Simulation summary

With DFT-PBEsol, we obtain for Y2ScInN4 (P4mm) (+2% biaxial strain in the (001) plane) a volume of 13.5 Å³ per atom.
Calculations on tetragonal ordered SrSe0.5Te0.5 (#123) with DFT-r2SCAN yield a volume of 34.5 Å³ per atom.
Calculations on cubic CoPS (#198) with LDA+U yield a volume of 12.5 Å³ per atom.
Calculations on Al8P5Sb3 (Pm) with DFT-r2SCAN yield a volume of 23.5 Å³ per atom.
With DFT-PBEsol, we obtain for orthorhombic Al4AsBi3 (#25) a volume of 29.4 Å³ per atom.
Calculations on tetragonal GeO2 (#141) with MS-PBEl yield a volume of 10.6 Å³ per atom. In experiments on GeO2 (P42/mnm), the volume is 9.26 Å³/atom (diffraction).
With PBEsol+D3(BJ), we obtain for S (C2221) a volume of 21.6 Å³ per atom. In experiments on S (Fddd), the volume is 25.52 Å³/atom (diffraction).
With PET-OMat-S (machine-learned potential), we obtain for α-TiAu a volume of 17.1 Å³ per atom. Experimentally, TiAu (Pm-3m) has a volume of 17.23 Å³/atom (diffraction).
With revTPSS, we obtain for SrAg2Se2 (P-3m1) a volume of 24.5 Å³ per atom.
With SevenNet-l3i5 (machine-learned potential), we obtain for FeB-type HfSi a volume of 17.2 Å³ per atom. In experiments on HfSi (Pnma), the volume is 16.97 Å³/atom (diffraction).
Calculations on InGa2TeSSe (Cm) with rVV10 yield a volume of 28.5 Å³ per atom.
Calculations on Pd7Fe (Fm-3m) with r2SCAN+rVV10 yield a volume of 14.5 Å³ per atom.
With DFT-PBEsol, we obtain for Cu4Ni2Sn3Sb3 (R32) a volume of 17.9 Å³ per atom.
Calculations on tetragonal InGaAl2Sb4 (#82) with DFT-r2SCAN yield a volume of 30.6 Å³ per atom.
Calculations on rhombohedral Na2PbSe2O8 (#166) with MACE-MPA-0 (machine-learned potential) yield a volume of 14.6 Å³ per atom.
Calculations on tetragonal NbPt (#123) with mBEEF yield a volume of 15.7 Å³ per atom.
Calculations on orthorhombic Fe6Sn3Si2Ge (#71) with DFT-r2SCAN yield a volume of 12.8 Å³ per atom.
Calculations on MgCdO2 (R3m) with DFT-r2SCAN yield a volume of 14.0 Å³ per atom.
With DFT-r2SCAN, we obtain for trigonal Cd3Se2Te (#156) (+3% (0001) biaxial strain) a volume of 32.0 Å³ per atom.
With r2SCAN+D3(BJ)-ATM, we obtain for orthorhombic ordered Hf0.5Ti2.5In (#65) a volume of 18.5 Å³ per atom.
Calculations on hexagonal Ti3Ru3BP2 (#189) with PET-OMat-S (machine-learned potential) yield a volume of 13.0 Å³ per atom.
With LAK, we obtain for tetragonal B2NP (#115) (at 2 GPa) a volume of 8.7 Å³ per atom.
With DFT-HSE06, we obtain for tetragonal BaMgZnGa2 (#119) (under uniaxial strain of -1% in the [110] direction) a volume of 24.1 Å³ per atom.
With DFT-r2SCAN, we obtain for rhombohedral B5PAsSb3 (#160) (-1.5% (10-10) biaxial strain) a volume of 15.5 Å³ per atom.
Calculations on MnPSe (Pmn21) with HISS yield a volume of 14.2 Å³ per atom.
Calculations on rhombohedral Y2AsTe (#166) with DFT-PBEsol yield a volume of 25.9 Å³ per atom.
Calculations on CuAu-ordered CuAlSe2 (#115) with DFT (LDA) yield a volume of 20.2 Å³ per atom. As measured, CuAlSe2 (I-42d) has a volume of 21.54 Å³/atom (diffraction).
With DFT-PBEsol, we obtain for PtGaAgZn (P4mm) a volume of 15.5 Å³ per atom.
Calculations on trigonal CsRbLiRhBr6 (#156) with PET-OMAD-S (machine-learned potential) yield a volume of 30.0 Å³ per atom.
Calculations on SnPtS2TeSe (C2/m) (-1.2% uniaxial strain along [010]) with rVV10 yield a volume of 24.6 Å³ per atom.
Calculations on BaCu2GeSe4 (I222) (-0.75% biaxial strain in the (001) plane) with DFT-PBEsol yield a volume of 24.6 Å³ per atom.
Calculations on cubic Rh7Ga (#225) (under uniaxial strain of +1.6% in the [001] direction) with DFT-PBEsol yield a volume of 13.6 Å³ per atom.